Simulation summary

Y2In2S (R-3m, rhombohedral), (0001) in-plane biaxial strain of -1% by PBEsol (remark: without LO-TO splitting) -> top zone-centre optical mode 332 cm⁻¹
LiBa2AgP2 (P-6m2) by LDA -> calculated electronic band gap 0.37 eV
KAgCdSeS (P-1, triclinic) by SOGGA -> mean atomic volume 26.2 A^3/atom
MnBeGeSiAs4 (I-4, tetragonal) by HISS -> net spin moment 0.62 μB per atom
In2Al2PN3 (P3m1, trigonal) by r2SCAN -> mean atomic volume 15.3 A^3/atom
InGa3P4 (R3m, rhombohedral) by PBEsol -> frequency of the lowest Γ-point optical mode (negative values denote imaginary frequencies) 50.96 cm⁻¹
Ga2SnSi3O11 (P1, triclinic) by rVV10 -> bulk modulus K 46 GPa
NaAsTe2 (R3m, rhombohedral) by PBEsol+D3(BJ) -> mean atomic volume 27.4 A^3/atom
GaAlB2N4 (Pm), +3% biaxial strain in the (010) plane, other dimensions held by r2SCAN -> calculated minimum vertical band gap 3.856 eV
Ta2WNbP4 (P-6m2, hexagonal) by PBEsol -> bulk resistivity at room temperature 23.0 μΩ·cm
α-CO (P2_13, cubic), at 1 GPa by HSE06+D3 -> lattice parameter along the a axis 5.302 angstrom, calculated density 1.248 g/cm3, mean distance to the closest neighbouring atom 1.131 angstrom, min. O–1NN distance 1.131 angstrom, maximum first-shell bond length around oxygen 1.131 angstrom [experiment: CO (cubic, P213) at ambient pressure: a = 5.64 Å; CO (solid, P213) at ambient pressure: density 1.05 g/cm³ (corrected to 0 K)]
Li2ClI (I-42d, tetragonal), (001) in-plane biaxial strain of +3% by r2SCAN -> total (electronic + ionic) dielectric constant 5.2
MgGe3S2Se2 (R-3m, rhombohedral) by SOGGA -> formation energy -0.51 eV per atom
PdAl2 (Fm-3m), +6.75% shear strain between [110] and [001] by PBEsol -> electronic DOS in a window of about ±0.2 eV centered on the Fermi energy 0.384 states/eV per atom, mean magnitude of the group velocity on the Fermi surface 10.34 10⁵ m/s, strain energy per atom 8.867 meV/atom, tangential stress 2.649 GPa
PdAuNi2Sn8 (I4/mmm, tetragonal) by TM -> mean atomic volume 21.4 A^3/atom
CsKCdO2 (C2/m) by r2SCAN -> orientationally averaged effective hole mass (harmonic average) 2.567 mₑ
AgCu2I4 (P-42m, tetragonal), (001) in-plane biaxial strain of +1.2% by PET-MAD-S 1.6 (machine-learned potential) -> frequency of the lowest Γ-point optical mode (negative values denote imaginary frequencies) 43.82 cm⁻¹
LiFe2Si (Fm-3m, cubic) by RPA@PBEsol (remark: doubtful: it includes the strain energy of another functional's geometry) -> formation energy -0.08 eV per atom
ZrNi4Ag (F-43m, cubic) by PBEsol -> mean atomic volume 12.8 A^3/atom
PdS2Cl6 (P-1, triclinic), at 2 GPa by rVV10 (remark: doubtful: it relaxed to a cell whose proportions differ from the given one's by over 8%; without LO-TO splitting) -> top zone-centre optical mode 460 cm⁻¹
Sc3In2N5 (R-3m) by PBEsol -> frequency of the lowest Γ-point optical mode (negative values denote imaginary frequencies) 84.04 cm⁻¹, average high-frequency dielectric constant 9.343, lattice thermal conductivity perpendicular to the c axis at 300 K 11.77 W/m-K, directionally averaged long-wavelength refractive index 3.057
GeTe2 (P21/c), at 3 GPa by r2SCAN+D3(BJ) (remark: without LO-TO splitting) -> top zone-centre optical mode 245 cm⁻¹
Lu2SiO5 (C2/c, monoclinic) by SevenNet-l3i5 (machine-learned potential) -> mean atomic volume 11.3 A^3/atom [experiment: Lu2SiO5 (P21/c): volume 12.04 Å³/atom (diffraction)]
Pb3Si4Ge7 (R3m, rhombohedral) by HSE06 -> calculated electronic band gap 0.00 eV